Simulation summary

[DFT (PBEsol)] Sn2PbSi (R3m): density = 6.103 g/cm³, mean distance to the nearest neighbour = 2.717 Å, lattice constant a = 4.463 Å, lattice constant c = 22.36 Å, mean distance from the Pb site to its 4 nearest neighbours = 2.793 Å
[DFT (PBE)] rhodium(III) oxide (Rh2O3) (R-3c), +2% (0001) biaxial strain: volume = 11 Å³ per atom
[optB88-vdW] Ta2WTiSi4 (Pmm2) (remark: doubtful: it includes the strain energy of another functional's geometry): formation energy = -0.2 eV per atom
[DFT (LDA)] In3Al2P2As3 (R3m): calculated smallest direct gap = 0.670 eV
[SCAN] Ba2LaFe3O9 (P-3m1), at 10 GPa: net magnetic moment = 0.8 μB per atom
[DFT (PBEsol)] HfTiS2Se2 (C2): formation energy = -1.0 eV per atom
[r²SCAN+rVV10] W2TiMoSe8 (Pmm2): calculated band gap = 0.0 eV
[DFT (PBE)] Ni-Cu compound Ni3Cu5 (P2/m): shortest distance from Ni to its first shell of neighbours = 2.515 Å, longest distance from Ni to its first shell of neighbours = 2.555 Å
[PET-OMat-S (machine-learned potential)] zinc cobalt phosphide ZnCo6P4 (P-6m2): formation energy = -0.5 eV per atom
[DFT (PBEsol)] MgZnSSe (P3m1), +0.8% uniaxial strain along [0001]: lattice constant a = 3.973 Å, lattice constant c = 13.21 Å, density = 3.692 g/cm³, mean distance to the nearest neighbour = 2.402 Å, shortest distance from Se to its first shell of neighbours = 2.448 Å, longest distance from Se to its first shell of neighbours = 2.587 Å
[DFT (LDA)] InGaAl2P4 (Cm): energy relative to the Pm order with 62% unlike pairs = 0.277 meV/atom
[DFT (PBEsol)] InAlPSb (P-4m2): lowest optical phonon at the zone centre (negative if imaginary) = 45.85 cm⁻¹
[PBE+U] Li2MoCo3O8 (Cc): formation energy = -1.7 eV per atom
[DFT (PBE)] indium gallium phosphide In3GaP4 (P-43m), [110] axis strained uniaxially by -3%: lowest optical phonon at the zone centre (negative if imaginary) = 64.92 cm⁻¹
[DFT (PBEsol)] L10 NiFe (P4/mmm), +1.8% shear strain between [110] and [001]: net magnetic moment = 1.6 μB per atom [lab value: unstrained Fe0.5Ni0.5 (alloy, Fm-3m): saturation moment per atom = 1.65 μB (magnetisation)]
[rev-vdW-DF2] bismuth cobalt nickel oxide Bi2CoNiO6 (P4mm), [001] axis strained uniaxially by +2%: mean transverse strain = -0.409 %
[SevenNet-0 (machine-learned potential)] scandium gallium nitride ScGaN2 (P4/mmm): volume = 11 Å³ per atom
[HSEsol] Lu4AsPSe3 (P-6m2), at the lattice parameters of Y4AsPSe3: calculated band gap = 0.0 eV
[DFT (PBE)] gallium aluminum phosphide GaAlP2 (Pmn21), +1.5% (001) biaxial strain: energy relative to the unstrained cell = 3.637 meV/atom, mean in-plane stress, positive in tension = 1.852 GPa
[DFT (r2SCAN)] 2H-silver aluminate (remark: doubtful): hole mass (harmonic mean over directions) = 5.804 m_e
[DFT (r2SCAN)] lithium niobium chloride LiNbCl3 (P63/mmc): volume = 28 Å³ per atom
[TASK] zinc blende boron antimonide: mean electron effective mass = 0.29 electron masses
[DFT (PBE)] wurtzite magnesium telluride: calculated band gap = 2.4 eV [lab value: band gap = 3.49 eV (β, wurtzite, direct)]
[PBE+U] MnGe2Cr2O6 (Pnnm): largest spin moment on one atom = 4.610 μB
[HSE06@PBE] Al3InN4 (Cm), -0.75% uniaxial strain along [010]: calculated smallest direct gap = 3.465 eV
[DFT (LDA)] 21R-silicon carbide: calculated band gap = 1.8 eV [lab value: band gap = 2.86 eV (21R, 4.2 K, indirect, exciton gap (exciton binding energy not added))]
[DFT (r2SCAN)] SnOS (P213): Poisson's ratio (Hill average) = 0.412, longitudinal speed of sound in a polycrystal = 4.932 km/s, transverse speed of sound in a polycrystal = 1.908 km/s, elastic Debye temperature = 257.4 K
[DFT (LDA)] berlinite (AlPO4) (P3121), +1.5% uniaxial strain along [11-20]: mean electron effective mass = 0.51 electron masses
[GW (G0W0@PBE)] Be4Se3S (P-43m), -2% biaxial strain in the (111) plane: calculated smallest direct gap = 3.514 eV
[PBE+D3(BJ)] TaReSe3Te (P3m1), at 1.5 GPa: change in volume = -3.333 %
[DFT (PBEsol)] Mn-Pt-Pd compound Mn2PtPd (Pmmm): formation energy = -0.3 eV per atom
[PET-OMat-S (machine-learned potential)] hafnium zirconium selenide HfZrSe4 (I-4m2), +2.25% (001) biaxial strain: volume = 28 Å³ per atom